We ran DFT (r2SCAN) on YNi2Al3 [P6/mmm] (same cell size and shape as YPd2Al3) and found that its mean nearest-neighbour distance is 2.691 Å and its average nearest-neighbor distance at the 6-coordinate Ni site is 2.610 Å.
When TaV3O10 [P1] is calculated with hybrid DFT (HSE06), the volume is 10.8 Å^3/atom.
We ran DFT (LDA) on ordered RbGaSi0.5Ge0.5 [P-6m2] (under biaxial strain of +1% in the (0001) plane) and found that its volume is 28.4 Å^3/atom.
When HfZr4TaN6 [P3m1] is calculated with DFT (LDA), the average DOS within approximately ±0.4 eV of the Fermi level is 0.282 states/eV per atom.
When BaMg3O4 [Pm-3m] is calculated with hybrid DFT (HSE06) (remark: doubtful), the hole eff. mass (directional harmonic avg.) is 0.632 mₑ.
When AgRhSe2 [R-3m] is calculated with HSEsol, the calculated smallest valence-to-conduction band gap at the same k-point is 1.209 eV.
When Ga2AlBSb4 [P-42m] is calculated with TASK, the hole eff. mass (directional harmonic avg.) is 0.122 mₑ.
We ran PBEsol+D3(BJ) on InAl2GaP4 [Pmm2] and found that its volume is 21.3 Å^3/atom.
When In3Al4P7 [R3m] (on the lattice of In3Al4As7) is calculated with DFT (r2SCAN), the lowest optical phonon frequency at Γ (imaginary shown as negative) is 40.01 cm^-1.
We ran DFT (LDA) on MgSO4 [Pmn21] and found that its calculated smallest valence-to-conduction band gap at the same k-point is 6.170 eV.
When Pt5Cu [Cmmm] is calculated with HISS+SOC, the average DOS within approximately ±0.2 eV of the Fermi level is 0.552 states/eV per atom.
We ran DFT (r2SCAN) on BaSr3CaO5 [Cm] and found that its electron band mass is 0.54 mₑ.
We ran DFT (PBEsol) on V2Rh3 [Immm] (at 16 GPa) and found that its average DOS within approximately ±0.2 eV of the Fermi level is 1.014 states/eV per atom.
When cubic BaZrO3 [Pm-3m] (-1% [001] uniaxial strain) is calculated with DFT (PBEsol), the static k value is 74.6. In the lab, unstrained BaZrO3 (perovskite, Pm-3m) shows a static permittivity of 40 (ceramic).
We ran PET-OMat-S (machine-learned potential) on Sr2ZnSbBi [Cmc21] and found that its E_form is -0.74 eV atom⁻¹.
When FePd3 [I4/mmm] is calculated with EAM (force field), the bulk modulus K is 199 GPa. In experiments on FePd3 (atomically ordered cubic (Cu3Au type), Pm-3m), the bulk modulus is 183 GPa (high-pressure powder neutron diffraction).
We ran r²SCAN+D3(BJ) on Sc2Se3 [C2/m] and found that its hole eff. mass (directional harmonic avg.) is 0.684 mₑ.
We ran hybrid DFT (HSE06) on Cu4Zr2Se3S3 [Cm] (-4.5% biaxial strain in the (001) plane) and found that its calculated bandgap energy is 0.88 eV.
We ran r²SCAN+rVV10 on NiO2F2 [P-1] (uniaxial [010] strain of +2.4%, laterally clamped) and found that its mean nearest-neighbour distance is 1.605 Å, its shortest center-to-vertex distance in the F coordination polyhedron is 1.824 Å and its maximum distance from F to its first-shell neighbors is 1.959 Å.
When V4AuAlC2 [P-6m2] is calculated with DFT (r2SCAN), the average DOS within approximately ±0.2 eV of the Fermi level is 0.496 states/eV per atom.
When ordered Ta2.5Nb0.5Si2 [P4/m] is calculated with optB88-vdW, the volume is 15.9 Å^3/atom.
When GaN (-1.2% [11-20] uniaxial strain) is calculated with DD-r²SCANH, the calculated smallest valence-to-conduction band gap at the same k-point is 3.523 eV. Experimentally, unstrained GaN (2H, P63mc) has a band gap of 3.4 eV.
We ran MACE-MPA-0 (machine-learned potential) on Ti3O [Cmcm] and found that its volume is 14.5 Å^3/atom. Measurements on Ti3O (P-31c) find a volume of 13.72 Å³/atom (diffraction).
When Sc3GeS2 [P-3m1] is calculated with DFT (PBEsol), the volume is 18.1 Å^3/atom.
We ran RPA@r²SCAN on ordered Zr0.5Ti0.5GeO4 [Immm] (remark: doubtful: the cell and its end members may not have kept one structure) and found that its ΔE_mix vs. Cmmm TiGeO4 and Cmmm ZrGeO4 is 3.800 meV per atom.
We ran PET-OMAD-S+D3(BJ) (machine-learned potential) on ordered Al0.5Sc0.25Ga0.25N [R3m] and found that its c44 is 139.9 GPa, its Hill-averaged Poisson ratio is 0.214, its isotropic aggregate V_P is 9.464 km s⁻¹, its transverse wave speed c_T in a polycrystalline solid is 5.710 km s⁻¹ and its elastic Debye temperature θ_D is 900.6 K.
We ran hybrid DFT (HSE06) on NbMoB2 [Amm2] and found that its E_form is -0.75 eV atom⁻¹.
We ran DFT (r2SCAN) on WMoAl2 [Pmmm] and found that its average DOS within approximately ±0.2 eV of the Fermi level is 0.574 states/eV per atom.
When BaPt2As [I-42d] is calculated with LAK (remark: doubtful), the average DOS within approximately ±0.2 eV of the Fermi level is 0.273 states/eV per atom.
When CaBi2ZrO6 [R-3] is calculated with DFT (PBEsol), the c13 is 39.81 GPa, the c33 is 129.8 GPa, the c44 is 46.14 GPa, the Hill-averaged Poisson ratio is 0.260, the isotropic aggregate V_P is 4.587 km s⁻¹ and the transverse wave speed c_T in a polycrystalline solid is 2.611 km s⁻¹.
When LaZn3Si [P4mm] is calculated with DFT (PBEsol), the average DOS within approximately ±0.2 eV of the Fermi level is 0.327 states/eV per atom, the Voigt–Reuss–Hill shear modulus is 62.69 GPa, the Hill Young's modulus E_H is 151.8 GPa, the c11 is 160.2 GPa, the c12 is 47.24 GPa and the c13 is 54.98 GPa.
When damiaoite (PtIn2) (uniaxial [110] strain of +2.25%, laterally clamped) is calculated with SCAN+rVV10, the calculated bandgap energy is 0.00 eV.